Q: What does DFT-PBEsol give for wurtzite cadmium sulphide?
A: The lattice constant a is 4.124 Å and the lattice constant c is 6.710 Å.
Experimentally, CdS (P63mc) has a = 4.16, c = 6.76 Å (wurtzite, 300 K).

Task: estimate the DFT-PBE result for the N_{O} defect (site 4 of 5) in rhombohedral ordered Mg0.4Zn0.6O [R3m] (N doping level: 6.67%).
Answer: lattice constant a 3.263 Å, lattice constant c 40.04 Å, mean distance from the doped site to its 4 nearest neighbours 1.958 Å and change in volume per atom -0.114 %

Q: What does DFT-PBEsol give for a sheet of Pt2Se3Te?
A: The lattice constant a is 3.811 Å and the height between the outermost atoms is 7.672 Å.

Task: estimate the DFT-PBEsol result for rhombohedral ordered Mg0.5Cd0.5S0.5Se0.5 [R3m].
Answer: lattice constant a 4.163 Å and lattice constant c 20.27 Å

Q: What does DFT-PBE give for the Ga_{Si} defect (next to 4 Ir and 6 Si) in trigonal Co1 Ir2 Si6 [P-3m1] (1-in-24 replacement)?
A: The lattice constant a is 3.888 Å, the lattice constant c is 10.12 Å, the mean distance from the doped site to its 10 nearest neighbours is 2.741 Å and the change in volume per atom is 0.098 %.

Task: estimate the DFT-PBE result for monoclinic ordered PdPtGe0.5Si1.5 [Pm].
Answer: lattice constant a 5.689 Å, lattice constant b 3.589 Å and lattice constant c 6.118 Å

Task: estimate the DFT-r2SCAN result for P substituting for C in Na2PdC2 [P-3m1] (1 in 12).
Answer: lattice constant a 4.478 Å, lattice constant c 5.339 Å, mean distance from the doped site to its nearest neighbour 1.590 Å and change in volume per atom 3.781 %

Q: What does PBE+D3(BJ) give for the Bi_{Sn} defect in trigonal S3 Se1 Sn1 Ti1 [P3m1] (1-in-4 replacement)?
A: The lattice constant a is 3.608 Å and the change in volume per atom is 1.571 %.

Task: estimate the DFT-PBEsol result for monoclinic ordered InGa0.5Al0.5O3 [Cm].
Answer: lattice constant a 12.27 Å, lattice constant b 3.200 Å and lattice constant c 5.952 Å

Q: What does DFT-r2SCAN give for trigonal Cd3 S1 Se2 [P-3m1]?
A: The lattice constant a is 3.970 Å and the lattice constant c is 9.726 Å.

Task: estimate the DFT-PBE result for the Pb_{Bi} defect in monoclinic bismuth antimonide [P2_1/m] (Pb doping level: 25%).
Answer: lattice constant a 4.852 Å, lattice constant b 4.413 Å, lattice constant c 6.445 Å, mean distance from the doped site to its 6 nearest neighbours 3.272 Å and change in volume per atom -1.245 %

Q: What does DFT-PBEsol give for a 2D sheet of Mo1 S4 Se2 W2?
A: The lattice constant a is 3.186 Å, the lattice constant b is 16.55 Å and the height between the outermost atoms is 3.299 Å.

Task: estimate the DFT-PBE result for the Bi_{Sn} defect in rhombohedral ordered MgSn0.5Ge0.5O3 [R3] (1-in-4 replacement).
Answer: lattice constant a 5.223 Å, lattice constant c 14.02 Å, mean distance from the doped site to its 6 nearest neighbours 2.244 Å and change in volume per atom 1.455 %

Task: estimate the DFT-r2SCAN result for the P_{N} defect in hexagonal N2 Sc1 Ta1 [P6_3/mmc] (1-in-16 replacement).
Answer: lattice constant a 3.099 Å, lattice constant c 10.74 Å, mean distance from the doped site to its 6 nearest neighbours 2.359 Å and change in volume per atom 3.490 %

Task: estimate the DFT-PBE result for α-manganese(II) sulfate.
Answer: lattice constant a 5.325 Å, lattice constant b 8.177 Å, lattice constant c 6.924 Å, density 3.327 g/cm³, mean distance to the nearest neighbour 1.590 Å and mean distance from Mn to its 6 nearest neighbours 2.216 Å
In experiments on MnSO4 (Cmcm), a = 5.267, b = 8.046, c = 6.848 Å (diffraction, on the paper's own axes) and the density is 3.46 g/cm³ (α, X-ray density, from lattice constants).

Q: What does rev-vdW-DF2 give for the As_{Te} defect in hexagonal Mo1 Se1 Te1 [P-6m2] (biaxial ε_∥ = +1% on (0001), 12.5% As)?
A: The lattice constant a is 3.449 Å, the mean distance from the doped site to its 3 nearest neighbours is 2.531 Å and the change in volume per atom is -1.411 %.

Q: What does DFT-PBEsol give for the Cu_{Ag} defect (9-fold site) in rhombohedral Ag5 I1 O6 [R-3c] (1-in-10 replacement)?
A: The lattice constant a is 5.804 Å, the lattice constant c is 33.01 Å, the mean distance from the doped site to its 9 nearest neighbours is 2.607 Å and the change in volume per atom is 0.536 %.

Q: What does DFT (LDA) give for the Cd_{In} defect (site 1 of 2) in rhombohedral ordered In0.5Al0.5As0.25Sb0.75 [R3m] (1-in-8 replacement)?
A: The lattice constant a is 4.341 Å, the lattice constant c is 43.18 Å, the mean distance from the doped site to its 4 nearest neighbours is 2.703 Å and the change in volume per atom is -0.537 %.

Q: What does DFT-PBEsol give for the N_{O} defect (site 1 of 2) in tetragonal ordered Hf0.5Zr0.5SiO4 [I-4] (1-in-16 replacement)?
A: The lattice constant a is 4.740 Å, the lattice constant c is 10.44 Å, the mean distance from the doped site to its nearest neighbour is 1.729 Å and the change in volume per atom is 0.824 %.

Task: estimate the DFT-PBEsol result for orthorhombic iron(III) niobate [Cmmm] (remark: not the ground state).
Answer: lattice constant a 6.523 Å, lattice constant b 6.703 Å, lattice constant c 3.023 Å, density 5.345 g/cm³, mean distance to the nearest neighbour 1.981 Å and shortest distance between two atoms 1.971 Å

Q: What does DFT-PBEsol give for tetragonal ordered Hf0.5Zr0.5NbO4 [I-42m]?
A: The lattice constant a is 5.021 Å and the lattice constant c is 10.10 Å.

Task: estimate the DFT-PBE result for Sb substituting for Te (next to 6 Sn) in Sn3PbTe4 [Pm-3m] (1 in 16).
Answer: lattice constant a 6.432 Å, mean distance from the doped site to its 6 nearest neighbours 3.140 Å and change in volume per atom -1.151 %

Q: What does rev-vdW-DF2 give for the Bi_{Te} defect (site 2 of 3) in trigonal ordered MoSe0.5Te1.5 [P3m1] (Bi doping level: 8.33%)?
A: The lattice constant a is 3.477 Å, the lattice constant c is 13.72 Å, the mean distance from the doped site to its 3 nearest neighbours is 2.888 Å and the change in volume per atom is -0.469 %.

Task: estimate the DFT-PBE result for CuAu-ordered GaAlN2 [P-4m2].
Answer: lattice constant a 3.168 Å, lattice constant c 4.463 Å, density 4.625 g/cm³, mean distance to the nearest neighbour 1.923 Å and mean distance from N to its 4 nearest neighbours 1.938 Å

Q: What does DFT-PBE give for rock-salt NaBr [Fm-3m]?
A: The lattice constant a is 6.036 Å, the density is 3.107 g/cm³, the mean distance to the nearest neighbour is 3.018 Å and the shortest distance between two atoms is 3.018 Å.
In the lab, it shows a = 5.973 Å (rock salt) and a density of 3.21 g/cm³ (NaCl type).

Task: estimate the DFT-r2SCAN result for α-quartz SiO2 [P3221].
Answer: lattice constant a 4.925 Å, lattice constant c 5.423 Å, density 2.627 g/cm³, mean distance to the nearest neighbour 1.612 Å and shortest distance between two atoms 1.612 Å
In experiments on it, a = 4.913, c = 5.405 Å (quartz, 298 K) and the density is 2.65 g/cm³ (β-quartz (low-temperature form, trigonal), 293 K).

Q: What does DFT-PBEsol give for monoclinic ordered Al0.5In0.5P0.5As0.5 [Cm]?
A: The lattice constant a is 7.079 Å, the lattice constant b is 4.087 Å, the lattice constant c is 7.058 Å, the density is 4.274 g/cm³, the mean distance to the nearest neighbour is 2.430 Å and the mean distance from In to its 4 nearest neighbours is 2.550 Å.

Q: What does DFT-PBEsol give for orthorhombic Cu2 Ni1 [Immm]?
A: The lattice constant a is 2.492 Å, the lattice constant b is 3.540 Å, the lattice constant c is 7.497 Å, the density is 9.327 g/cm³, the mean distance to the nearest neighbour is 2.485 Å and the shortest distance between two atoms is 2.481 Å.

Task: estimate the DFT-PBE result for monoclinic Cd3 Ga2 O8 Sn1 [Cm].
Answer: lattice constant a 18.37 Å, lattice constant b 3.400 Å, lattice constant c 6.045 Å, density 6.412 g/cm³, mean distance to the nearest neighbour 2.052 Å and β of the conventional cell 97.03 °

Q: What does DFT-PBE give for TaSiC2 [P63mc]?
A: The lattice constant a is 3.236 Å and the lattice constant c is 21.87 Å.

Task: estimate the DFT-PBE result for the Si_{N} defect in trigonal calcium nitride hydride [P-3m1] (1-in-9 replacement).
Answer: lattice constant a 3.574 Å, lattice constant c 6.298 Å, mean distance from the doped site to its 6 nearest neighbours 2.723 Å and change in volume per atom 6.133 %

Q: What does DFT (LDA) give for the P_{C} defect in orthorhombic dicobalt carbide [Pnnm] (P doping level: 12.5%)?
A: The lattice constant a is 4.264 Å, the lattice constant b is 4.361 Å, the lattice constant c is 2.888 Å, the mean distance from the doped site to its 6 nearest neighbours is 2.055 Å and the change in volume per atom is 4.098 %.